We ran hybrid DFT (HSE06) on the Ti-Ir-Ni-Zn compound TiIrNiZn in I-4m2, #119 and found that its density of states within about 0.2 eV of the Fermi energy is 0.293 states/eV per atom and its average band velocity magnitude at E_F is 6.567 10⁵ m/s.

As measured, CuGaSe2 (I-42d) has a band gap of 1.73 eV (chalcopyrite, low temperature). When chalcopyrite CuGaSe2 in I-42d is calculated with r²SCAN+D4, the calculated direct band gap is 0.626 eV.

We ran r²SCAN+rVV10 on Ni4SnSiO8 in F-43m (at 2 GPa) and found that its largest single-site spin moment (m_max) is 1.666 μ_B.

When HgCs2GeSe4 in I-4, #82 is calculated with PET-OMAD-S (machine-learned potential) (remark: without LO-TO splitting), the top zone-centre optical mode is 259 cm⁻¹.

When Sr2HgO2Cl2 in C2/m is calculated with hybrid DFT (HSE06), the calculated VBM–CBM gap is 4.99 eV.

We ran DFT (r2SCAN) on In2Ga3AsBi4 in R3m, #160 and found that its density of states within about 0.2 eV of the Fermi energy is 0.131 states/eV per atom.

When calcium gallium oxide (Ca3Ga2O6) in I4/mmm, #139 (pressure: 3 GPa) is calculated with DFT-PBEsol, the calculated direct band gap is 2.652 eV.

Measurements on MoSi2 (I4/mmm) find a volume of 13.42 Å³/atom (diffraction). We ran r²SCAN+SOC on molybdenum silicide (MoSi2) in P4/mmm, #123 and found that its average volume per atom is 16.3 Å³/atom.